rhombohedral Cs2CdS2O6 [R-3m], at 1.5 GPa by HSE06@PBE -> computed VBM–CBM gap 5.04 eV
cubic moly disilicide [Fm-3m] by PET-OMAD-S (machine-learned potential) -> volume 16.2 A^3/atom; vs observed: MoSi2 (I4/mmm): volume 13.42 Å³/atom (diffraction)